At the r2SCAN meta-GGA level, WPN (P3m1) shows an isotropic shear modulus μ (Hill approximation) of 155.3 GPa, an E_Hill of 388.5 GPa, an energy of mixing ΔE_mix (reference states: WN2 and WP2, both in space group P-6m2) of -77.79 meV atom⁻¹, a VRH Poisson's ratio of 0.251, a longitudinal wave velocity of the polycrystalline aggregate of 6.733 km s⁻¹ and an isotropic aggregate VS of 3.885 km s⁻¹.
At the SevenNet-0 (machine-learned potential) level, a neutral V_Ni center in marcasite-type nickel diantimonide (24-atom cell, Ni-rich) shows a defect formation energy of 1.06 eV.
According to DFT (PBEsol), delta′-LiAl3 has a density of electronic states g(E) within roughly 0.2 eV on either side of the Fermi level of 0.314 states/eV per atom and a Fermi-surface average of vF of 11.93 10⁵ m/s.
At the DFT (PBEsol) level, BiSbNi2 (P-6m2) shows a theoretical density of 10.42 g/cc, a mean nearest-neighbour distance of 2.566 Å, an average nearest-neighbor distance around Bi (CN = 6) of 2.667 Å and an average nearest-neighbor distance around Sb (CN = 6) of 2.622 Å.
At the AM05 level, Ti4PdPt3Si4 (P-43m) (remark: doubtful: it includes the strain energy of another functional's geometry) shows a heat of formation of -0.88 eV/atom.
According to DFT (PBEsol), a 2D sheet of Sb2Se2S (remark: doubtful) has an E_vac − E_CBM of 4.58 eV.
According to DFT-LDA, HfZr5Au2Ag(100) (Fmm2) (6.9 Å film) has a work function φ of 3.44 eV.
According to RPBE, N substituting for O (next to 1 Ga and 3 In) in InGaO3 (Cm) (16.7% N) has a net spin magnetic moment per cell of 1 Bohr magnetons and a maximum local spin moment of 0.229 Bohr magnetons.
According to PET-OMAD-S (machine-learned potential), In2AlP3(010) (Imm2) (6.1 Å film) has a surface energy σ of 0.78 J/m2.
At the PET-MAD-S 1.6+D3(BJ) (machine-learned potential) level, a 2D sheet of Pt4SeS5Te2 shows an alloy formation energy referenced to the corresponding Pt2Se3Te and Pt2S3Te sheets of 7.630 meV atom⁻¹.
At the DFT-LDA level, Ga6As3PN2 (P1) (remark: doubtful) shows a direction-averaged hole mass mh (harmonic mean) of 0.453 m_e.
At the HSE06 hybrid DFT level, Ba2BiSbO4Cl2 (Amm2) shows a calculated widest DOS gap near the Fermi level EF of 4.021 eV and a calculated energy gap between occupied and unoccupied states of 4.021 eV.
At the PBE+D3(BJ) level, a 2D sheet of ZrVSe2Te2 (Pm) (1 layer) shows a mean nearest-neighbour distance of 2.625 Å, a thickness t measured between outermost atomic centres of 3.476 Å, a lattice parameter a of 3.646 Å and a lattice parameter b of 6.299 Å.
At the r2SCAN meta-GGA level, alpha-chromium metal(111) (11.4 Å film) shows a work function φ of 4.15 eV. Experiment gives Cr (bcc, Im-3m) a work function of 4.6 eV.
At the rev-vdW-DF2 level, MnNiTe2 (R3m) shows a lattice parameter a of 3.933 Å, a c of 20.71 Å, a theoretical density of 6.625 g/cc, a mean nearest-neighbour distance of 2.559 Å and an average spacing between adjacent layers of 6.903 Å.
According to PBE+D3(BJ), TaWS3Te (P3m1) has a density of electronic states g(E) within roughly 0.4 eV on either side of the Fermi level of 0.393 states/eV per atom, an isotropic shear modulus μ (Hill approximation) of 36.62 GPa, an E_Hill of 91.44 GPa, a C11 of 200.1 GPa, a C12 of 46.21 GPa and a C13 of 11.29 GPa.
According to WC, a 2D sheet of TiZr2S6 has an E_vac − E_VBM of 6.09 eV.
According to rev-vdW-DF2, Si substituting for Sb (site 2 of 2) in PtBiSb (R3) (1 in 8) (remark: doubtful: it includes the strain energy of another functional's geometry) has a substitutional energy of 0.29 eV.
At the PET-MAD-S 1.6 (machine-learned potential) level, Ta2Mo(001) (Fmmm) (20.4 Å film) shows a surface energy σ of 2.61 J/m2.
At the MACE-MPA-0 (machine-learned potential) level, Pd3Ni (C2/c) shows a heat of formation of 0.03 eV/atom.
According to r2SCAN meta-GGA, a neutral Ga vacancy (site 1 of 3) in In3Ga3As5Sb (P3m1) (36-atom cell) (remark: doubtful: the moment doesn't fit the electron count, so bands are partly filled on this k-mesh) has a calculated energy gap between occupied and unoccupied states of 0.000 eV.
According to HSE06@PBE, hexagonal germanium oxide(0001) (15.2 Å film) has a calculated Eg (direct) of 5.430 eV. Experiment gives bulk GeO2 (hexagonal, quartz type, P3121) a band gap of 6.6 eV.
According to DFT (PBEsol), Pt2GeSi (Pmn21) (remark: doubtful: it includes the strain energy of another functional's geometry) has a heat of formation of -0.57 eV/atom.
At the DFT (PBEsol) level, TaNbV2O10 (P1) shows an average nearest-neighbor distance around Ta (CN = 6) of 1.987 Å.
At the DFT (PBE) level, an As_Sb center in InGaPSb (Pmm2) (1 in 8) shows a lattice parameter a of 4.232 Å, a lattice parameter b of 4.292 Å, a c of 6.103 Å, an average nearest-neighbor distance at the 4-coordinate dopant site of 2.589 Å and a relative change in volume per atom of -1.402 %.
According to DFT (PBE), LiTiO2 (I41/amd) has a density of electronic states g(E) within roughly 0.4 eV on either side of the Fermi level of 0.320 states/eV per atom.
At the DFT (PBE) level, InGaS3(10-10) (R32) (3.7 Å film) shows an E_vac − E_CBM of 4.51 eV.
According to DFT (PBEsol), TiMo2WGe8 (Pm) has an average nearest-neighbor distance around Mo (CN = 9) of 2.669 Å and an average nearest-neighbor distance around W (CN = 9) of 2.676 Å.
At the DFT (PBEsol) level, Ti4CN3(010) (C2/m) (6.0 Å film) (remark: doubtful) shows a density of electronic states g(E) within roughly 0.2 eV on either side of the Fermi level of 0.516 states/eV per atom.
At the DFT (PBE) level, Fe2CoMn(110) (P4/mmm) (5.9 Å film) shows a net magnetization of 2.23 μB/atom.
At the HSE06 hybrid DFT level, monoclinic hafnium dioxide(010) (10.3 Å film) shows an E_vac − E_CBM of 1.67 eV. Experiment gives HfO2 (phase not stated) an electron affinity of 2.7 eV.
At the HSE06 hybrid DFT level, a neutral V_Ga center in 2H-silver gallate (P63/mmc) (32-atom cell) shows a calculated widest DOS gap near the Fermi level EF of 0.774 eV, a calculated energy gap between occupied and unoccupied states of 0.000 eV, a net spin magnetic moment per cell of 3 Bohr magnetons and a maximum local spin moment of 0.418 Bohr magnetons. As measured, undoped AgGaO2 (R-3m) has an optical gap of 2.38 eV (optical onset).